MgK$_{2}$GeTe$_{4}$ (I$\bar{4}$2m, No. 121) / PET-OMAD-S (machine-learned potential) / volume per atom 31.9 Å^3/atom
PbMgSSe (R3m, No. 160) / PBEsol / volume per atom 22.9 Å^3/atom
KHF$_{2}$ (R$\bar{3}$m, No. 166) / r²SCAN+D3(BJ) / volume per atom 16.8 Å^3/atom; vs experiment: KHF2 (I4/mcm): volume = 13.68 Å³/atom (diffraction)
hexagonal Y$_{2}$O$_{3}$ (P$\bar{3}$m1, No. 164), ε$_{biax}$ = +0.8% in the (0001) plane / mBEEF / volume per atom 13.8 Å^3/atom; vs experiment: unstrained Y2O3 (Ia-3): volume = 14.87 Å³/atom (diffraction)
GaInAg$_{2}$SeTe$_{3}$ (P1, No. 1), under an applied pressure of 6 GPa / rev-vdW-DF2 / volume per atom 26.5 Å^3/atom
ScNi2In (Fm-3m) / LAK / volume per atom 15.9 Å^3/atom
PdLu (P2$_{1}$/m, No. 11) / PBEsol / volume per atom 20.3 Å^3/atom; vs experiment: PdLu (Pm-3m): volume = 19.91 Å³/atom (diffraction)
ScV$_{2}$CrN (P4/mmm, No. 123) / PET-OMat-S (machine-learned potential) / volume per atom 12.8 Å^3/atom
Al$_{4}$P$_{2}$AsSb (Pmm2, No. 25) / PBEsol / volume per atom 23.1 Å^3/atom
ordered Sn$_{0.5}$Ge$_{0.25}$Si$_{0.25}$ (C2/m, No. 12) / r2SCAN / volume per atom 27.6 Å^3/atom
Co$_{6}$ZrHfSc$_{4}$ (I4/mmm, No. 139) / HSEsol / volume per atom 15.8 Å^3/atom
B3As2Sb (P3m1), -1.5% biaxial strain in the (10-10) plane / r2SCAN / volume per atom 14.8 Å^3/atom
Zn$_{2}$La (P6/mmm, No. 191) / HISS / volume per atom 23.4 Å^3/atom; vs experiment: Zn2La (Imma): volume = 23.00 Å³/atom (diffraction)
Al$_{3}$CuPt$_{2}$ (P4/mmm, No. 123) / PBEsol / volume per atom 13.9 Å^3/atom
VHgCdO$_{4}$ (Cm, No. 8) / PBEsol / volume per atom 13.4 Å^3/atom
cubic perovskite FeSrO$_{3}$ (Pm$\bar{3}$m, No. 221) / SevenNet-0 (machine-learned potential) / volume per atom 12.0 Å^3/atom